DFT results

* monoclinic In$_{2}$AlGa$_{3}$As$_{6}$ (space group No. 5): DFT-PBEsol E$_{f}$ -0.28 eV/atom
* MnP-type PtGe: DFT-PBEsol E$_{f}$ -0.51 eV/atom [observed: formation enthalpy = -91 kJ/mol (by direct synthesis calorimetry)]
* orthorhombic IrNiGaBi (space group No. 31): r2SCAN+rVV10 (remark: doubtful: it includes the strain energy of another functional's geometry) E$_{f}$ -0.09 eV/atom
* monoclinic Co$_{2}$GeSi (space group No. 4): DFT-PBE E$_{f}$ -0.37 eV/atom
* hexagonal TiPdGe (space group No. 189): DFT-PBEsol E$_{f}$ -0.75 eV/atom
* Yb4SO3 (space group Pm-3m): DFT-PBE (remark: doubtful) E$_{f}$ -2.46 eV/atom
* orthorhombic SnSi$_{2}$Ge$_{3}$ (space group No. 36): PW91 (remark: doubtful: it includes the strain energy of another functional's geometry) E$_{f}$ 0.05 eV/atom
* Ta2Mo2AsP3 (space group Cm): PET-OMat-S (machine-learned potential) E$_{f}$ -0.65 eV/atom
* MnP-type PdGe: PET-OMAD-S (machine-learned potential) E$_{f}$ -0.52 eV/atom
* orthorhombic Ga$_{2}$Al$_{2}$SbAs$_{3}$ (space group No. 42): DFT-r2SCAN (remark: doubtful: it includes the strain energy of another functional's geometry) E$_{f}$ -0.45 eV/atom
* Ta3NbC3 (space group R3m): PET-OMat-S (machine-learned potential) E$_{f}$ -0.58 eV/atom
* GeSn2N4 (space group P21/m): PET-OMat-S (machine-learned potential) E$_{f}$ 0.17 eV/atom
* rhombohedral Mn$_{3}$Co$_{3}$Si$_{2}$ (space group No. 166): DFT-PBE E$_{f}$ -0.26 eV/atom
* monoclinic MgZnCl$_{4}$ (space group No. 12): PET-OMat-S+D3(BJ) (machine-learned potential) E$_{f}$ -1.75 eV/atom
* monoclinic GeSi$_{5}$ (space group No. 6): RPBE (remark: doubtful: it includes the strain energy of another functional's geometry) E$_{f}$ 0.03 eV/atom
* hexagonal BN (space group No. 187), ultrathin sheet, 1 layer: rev-vdW-DF2 E$_{f}$ -1.30 eV/atom
* Ir4ZnAlB4 (space group C2/m): PET-OMat-S (machine-learned potential) (remark: doubtful: it relaxed to a cell whose proportions differ from the given one's by over 8%) E$_{f}$ -0.36 eV/atom
* monoclinic WMoTe$_{4}$ (space group No. 8), ultrathin sheet, 1 layer: r2SCAN+D3(BJ) E$_{f}$ -0.10 eV/atom
* trigonal HfWC (space group No. 156): PET-OMat-S (machine-learned potential) E$_{f}$ -0.45 eV/atom
* rhombohedral MgZnO$_{2}$ (space group No. 160): DFT-PBEsol E$_{f}$ -2.04 eV/atom
* orthorhombic CdAgAsO$_{4}$ (space group No. 63): DFT-PBEsol E$_{f}$ -1.03 eV/atom
* monoclinic MgZnCdO$_{3}$ (space group No. 8): DFT-r2SCAN E$_{f}$ -1.91 eV/atom
* monoclinic TiWNi$_{4}$ (space group No. 12): DFT-PBEsol E$_{f}$ -0.27 eV/atom
* orthorhombic TaWMo$_{2}$P$_{4}$ (space group No. 25): DFT (LDA) (remark: doubtful: it includes the strain energy of another functional's geometry) E$_{f}$ -0.76 eV/atom
* rhombohedral SnSi$_{4}$C$_{5}$ (space group No. 160): DFT-PBE (remark: doubtful: it includes the strain energy of another functional's geometry) E$_{f}$ 0.06 eV/atom
* monoclinic Mn$_{3}$VAl$_{2}$B$_{4}$ (space group No. 8): DFT-r2SCAN E$_{f}$ -0.43 eV/atom
* monoclinic Al$_{4}$GeO$_{8}$ (space group No. 12): DFT (LDA) (remark: doubtful: it includes the strain energy of another functional's geometry) E$_{f}$ -3.05 eV/atom
* Sn3Si5 (space group P-43m): PET-OMat-S (machine-learned potential) E$_{f}$ 0.15 eV/atom
* orthorhombic GaAlP$_{2}$ (space group No. 26): MACE-MPA-0 (machine-learned potential) E$_{f}$ -0.52 eV/atom
* rhombohedral Bi$_{2}$Te$_{3}$ (space group No. 166), ultrathin sheet, 1 layer: PBE+D3(BJ) E$_{f}$ -0.13 eV/atom
* orthorhombic Sn$_{2}$Hf$_{3}$GeSi$_{2}$O$_{16}$ (space group No. 25): DFT-PBEsol E$_{f}$ -2.61 eV/atom
* Cs2PbSnCl6 (space group Fm-3m): DFT-r2SCAN E$_{f}$ -1.69 eV/atom